Calculated properties

When CBrAs (R3m) is calculated with TASK, the theoretical VBM–CBM gap is 3.96 eV. We ran HSE06 on Zn4TeSSe2 (Cm) and found that its theoretical VBM–CBM gap is 1.92 eV. When ordered IrRh₂Al₁.₅Ga₁.₅ (Pmmm) (+2.4% [100] uniaxial strain) is calculated with HSE12, the theoretical VBM–CBM gap is 0.00 eV. When Cr₃GaN (Cmcm) is calculated with PBEsol (remark: doubtful), the theoretical VBM–CBM gap is 0.00 eV. When In₄NSb₃ (I222) (under an applied pressure of 4 GPa) is calculated with MS-PBEl, the theoretical VBM–CBM gap is 0.00 eV. We ran HSE06 on SrPd₂CdAl (I4̄m2) (lattice fixed to that of SrPd₂GaAl) and found that its theoretical VBM–CBM gap is 0.00 eV. When NbTa3C2 (C2/m) (+3% biaxial strain in the (001) plane, other dimensions held) is calculated with PBEsol, the theoretical VBM–CBM gap is 0.00 eV. When titanite-type CaGe₂O₅ (C2/c) ((100) plane strained biaxially by +2.4%, remaining dimensions unchanged) is calculated with rMS-RPBEl, the theoretical VBM–CBM gap is 2.56 eV. When TiFe2Ga (Fm-3m) is calculated with r²SCAN+SOC (remark: doubtful), the theoretical VBM–CBM gap is 0.00 eV. When orthorhombic lead(II) oxide is calculated with HSE06+D3, the theoretical VBM–CBM gap is 3.06 eV. In experiments on it, the band gap is 2.8 eV (massicot). We ran HSE06 on ZrPtSe₂Te₂ (P3̄m1) and found that its theoretical VBM–CBM gap is 0.00 eV. We ran r2SCAN on B2 cadmium oxide (under an applied pressure of 12 GPa) and found that its theoretical VBM–CBM gap is 0.00 eV. In the lab, CdO (Fm-3m) at ambient pressure shows an optical gap of 2.5 eV. When YMoN3 (Ama2) is calculated with HSE06, the theoretical VBM–CBM gap is 1.99 eV. When ordered InSb₀.₅As₀.₅ (P4̄m2) (-0.5% [110] uniaxial strain) is calculated with LDA, the theoretical VBM–CBM gap is 0.00 eV. Experimentally, InSb0.5As0.5 (alloy, zinc blende, F-43m) has a band gap of 0.11 eV (film, 5 K, magneto-infrared transmission). When VCrP (P3̄1m) is calculated with HSE06, the theoretical VBM–CBM gap is 0.00 eV. We ran HSE06 on La₂Zn₂Cu (C2/m) and found that its theoretical VBM–CBM gap is 0.00 eV. We ran r2SCAN on AgIn₄ (I4₁/a) and found that its theoretical VBM–CBM gap is 0.00 eV. We ran HSE06 on La₃YLu₂O₉ (P3m1) ((101̄0) plane strained biaxially by -3%, remaining dimensions unchanged) and found that its theoretical VBM–CBM gap is 5.27 eV. When Sn₅Ge₄Si₃ (P3m1) is calculated with r2SCAN, the theoretical VBM–CBM gap is 0.00 eV. We ran HLE17 on AlInS2 (R3m) and found that its theoretical VBM–CBM gap is 0.59 eV. When Ca₃CdZn₂N₂As₂ (Pm) is calculated with HSE06, the theoretical VBM–CBM gap is 0.80 eV. When ordered Pb₂CdTe₀.₅S₀.₅Se₂ (C2) is calculated with LDA, the theoretical VBM–CBM gap is 0.22 eV. When CeAu₂Si₂ (I4/mmm) is calculated with HISS, the theoretical VBM–CBM gap is 0.00 eV. Experimentally, CeAu2Si2 (I4/mmm) has a band gap of 0 eV (a metal, no gap). We ran OFR2 on W₂Co₃PtNi₂ (Pmm2) (lattice fixed to that of Fe₂Co₃PtNi₂) and found that its theoretical VBM–CBM gap is 0.00 eV. We ran PBEsol on Sr₃Zn₄Si₂ (C2/m) (biaxially strained by +2.25% in the (001) plane) and found that its theoretical VBM–CBM gap is 0.00 eV. When Cu2HgGeSe2Te2 (P1) is calculated with r2SCAN, the theoretical VBM–CBM gap is 0.00 eV. We ran ωB97X on Ca₃Bi₃As₂PS₃ (Cm) and found that its theoretical VBM–CBM gap is 5.31 eV. When Sn₃Br₄I₂ (P3̄m1) (biaxially strained by -2% in the (0001) plane) is calculated with HSE06, the theoretical VBM–CBM gap is 2.62 eV. When LaYZn₂Ga₂ (P3̄m1) is calculated with HSE03, the theoretical VBM–CBM gap is 0.00 eV. When In₅PBi₄ (I4̄) (under an applied pressure of 3 GPa) is calculated with r2SCAN, the theoretical VBM–CBM gap is 0.00 eV. We ran PBEsol on Sc₄RhCo₂Hg (R3̄m) ((0001) plane strained biaxially by +2.4%, remaining dimensions unchanged) and found that its theoretical VBM–CBM gap is 0.00 eV. We ran HSE06 on ordered Hf₀.₇₅Zr₀.₂₅Sb₀.₅As₀.₅ (P3m1) and found that its theoretical VBM–CBM gap is 0.00 eV.